Sr3In2O4Te2 (R-3m), at 6 GPa by HSE12 => computed band gap 0.00 eV
MgSc2GeO6 (R3) by MS0 => computed band gap 4.92 eV
MgYAu2 (P63/mmc) by PBEsol+SOC => computed band gap 0.00 eV
Ta3NbO10 (P1) by DFT-HSE06 => computed band gap 4.44 eV
MnTcF6 (Fm-3m), opposite spins on successive (001) layers by DFT-HSE06 => computed band gap 3.52 eV
Hg3ZnSe3Te (Pm), using the Cd3ZnSe3Te cell parameters by HISS => computed band gap 0.67 eV
TiSiGe (Amm2) by DFT-HSE06 => computed band gap 0.00 eV
In4Ga2AlP7 (R3m), [1-100] axis strained uniaxially by +1% by WC => computed band gap 0.69 eV
Pb5S2Se2Te (C2/m) by DFT-r2SCAN => computed band gap 0.73 eV
Ga4NPAs2 (P-4m2) by CAM-B3LYP => computed band gap 3.32 eV
M'-YTaO4 (P2/c), +1.2% shear strain between [010] and [001] by DFT-HSE06 => computed band gap 5.76 eV [experimental value: YTaO4 (P2/c): optical gap 5.1 eV (at an unstated temperature, from absorption and luminescence, on a powder)]
LiCrS2 (P-3m1), using the LiCrSe2 cell parameters by DFT (LDA) => computed band gap 0.81 eV
CaZrN2O8 (P-3) by HSE12 => computed band gap 5.37 eV
Na2ZnSnSe4 (Fmm2) by DFT (LDA) => computed band gap 0.67 eV
CsLaCdTe3 (Cmcm), [100] axis strained uniaxially by +1.5% by B3LYP => computed band gap 2.86 eV
Sr2MnNbO6 (Fm-3m), input structure in space group I4/mmm by DFT-PBEsol => computed band gap 0.00 eV
spinel Y2CdS4 (Fd-3m) by DFT-PBEsol => computed band gap 0.98 eV
SrB2PtO6 (R-3), -2.4% biaxial strain in the (0001) plane by DFT-r2SCAN => computed band gap 2.77 eV
HfTiNi2Si2 (R3m), -1% biaxial strain in the (0001) plane by DFT-r2SCAN => computed band gap 0.80 eV
MnCo2In3 (P4/mmm) by rVV10 => computed band gap 0.00 eV
Ge3SSe5 (P31m), using the Pt3SSe5 cell parameters by rev-vdW-DF2 => computed band gap 0.00 eV
In7P3As3Sb (Imm2), +3.38% shear strain between [100] and [001] by DFT-HSE06 => computed band gap 0.47 eV
hexagonal lanthana (P-3m1), (11-20) biaxial strain, ε = +2% by GW (G₀W₀@PBE) => computed band gap 5.63 eV [experimental value: unstrained La2O3 (P-3m1): band gap 6.0 eV (approximate)]
Al3N2As (Cmc21), (001) biaxial strain, ε = +1.5% by DFT-HSE06 => computed band gap 2.56 eV
InSc3N4 (R3m), (0001) biaxial strain, ε = +3.6% by DFT-HSE06 => computed band gap 2.70 eV
Co3CuAl4 (P2/m) by DFT (LDA) => computed band gap 0.00 eV
SrS3 (strontium trisulfide) (P-421m) by r²SCAN+D3(BJ) => computed band gap 1.85 eV
CSi5 (R32) by DFT (LDA) (remark: doubtful: the gap is so narrow that the bands may be crossed or inverted) => computed band gap 0.14 eV
C18H10Cl2O2Se2 (P-1), at a pressure of 2 GPa by SCAN+rVV10 => computed band gap 1.18 eV
NiLiAs (F-43m) by DFT-HSE06 => computed band gap 0.00 eV
La2ZnPtO6 (C2/m) by GW (G₀W₀@PBE) => computed band gap 3.10 eV
CdI2-type hafnium disulfide, [0001] axis strained uniaxially by +1% by HSE06+D3 => computed band gap 1.97 eV [experimental value: unstrained HfS2 (P-3m1): band gap 2.0 eV (indirect)]